We ran LDA on LuBa2PO6 (No. 225) (remark: without LO-TO splitting) and found that its highest-frequency Γ mode without LO–TO splitting is 775 cm-1.

We ran rVV10 on Ag2BrI (No. 101) and found that its theoretical direct gap E_g,dir is 1.609 eV.

When MoNiF6 (No. 148) is calculated with MACE-MPA-0 (machine-learned potential), the bulk elastic modulus is 25 GPa.

We ran HSE06 on Cu2LuLaO2Se2 (No. 99) and found that its mean atomic volume is 17.2 A^3/atom.

We ran EV93 on CoCu2Ba2O2S2 (No. 139) (3 GPa) and found that its magnetization M is 0.24 μ_B/atom.

We ran PBEsol on Zn3Cd2S4Se (No. 44) (remark: without LO-TO splitting) and found that its highest-frequency Γ mode without LO–TO splitting is 312 cm-1.

We ran HSE06 on SnSc2ZnN4 (No. 82) and found that its theoretical direct gap E_g,dir is 3.797 eV.

We ran PBEsol on Na2HOCl (No. 11) and found that its ΔH_f is -1.56 eV atom⁻¹.

When CdCu2SiSe3Te (No. 8) is calculated with PBEsol, the mean atomic volume is 23.2 A^3/atom.

When Zr2Ti3Ir (R-3m) is calculated with PBEsol, the D(E) averaged from about 0.2 eV below to about 0.2 eV above E_F is 1.080 states/eV per atom, the G_H is 57.53 GPa, the Young's modulus (Voigt–Reuss–Hill average) is 152.7 GPa, the C11 is 218.2 GPa, the C12 is 90.38 GPa and the C13 is 114.7 GPa.

We ran HSE06 on Ga2Ir2Gd (No. 139) (under uniaxial strain of -2% in the [001] direction) and found that its lowest optical phonon frequency at Γ (imaginary shown as negative) is 88.21 cm-1.

We ran PBEsol on chalcopyrite silver indium telluride and found that its lowest optical phonon frequency at Γ (imaginary shown as negative) is 30.58 cm-1, its κ_l,avg (300 K) is 2.938 W/mK, its lattice contribution to the thermal conductivity normal to the c axis at 300 K is 2.897 W/mK, its κ_L along the c axis at 300 K is 3.021 W/mK and its average lattice thermal conductivity of the isotopically pure crystal at 300 K is 2.951 W/mK. As measured, AgInTe2 (I-42d) has a thermal conductivity of 2.05 W/(m K) (polycrystal, 295 K, laser flash) and a thermal conductivity of 0.015 W/(cm K), or 1.5 W/(m K) (chalcopyrite).

We ran vdW-DF3-opt2 on Ir2CuAl4 (R-3m) and found that its D(E) averaged from about 0.2 eV below to about 0.2 eV above E_F is 0.264 states/eV per atom.

When Ba5SSe4 (No. 71) (under uniaxial strain of +1.6% in the [010] direction) is calculated with r2SCAN (remark: without LO-TO splitting), the highest-frequency Γ mode without LO–TO splitting is 196 cm-1.

We ran PET-MAD-S 1.6 (machine-learned potential) on NaZnSb (sodium zinc antimonide) (No. 187) and found that its G_H is 15.11 GPa, its Young's modulus (Voigt–Reuss–Hill average) is 39.21 GPa, its C11 is 102.5 GPa, its C12 is 35.83 GPa, its C13 is 3.65 GPa and its C33 is 40.96 GPa.

We ran PBEsol on MnCuGdGe2 (No. 119) and found that its C13 is 82.37 GPa, its C33 is 171.1 GPa, its C44 is 65.89 GPa, its largest single-site spin moment (m_max) is 7.011 μB, its ν_H is 0.271 and its longitudinal sound velocity v_l (polycrystalline) is 4.682 km/s.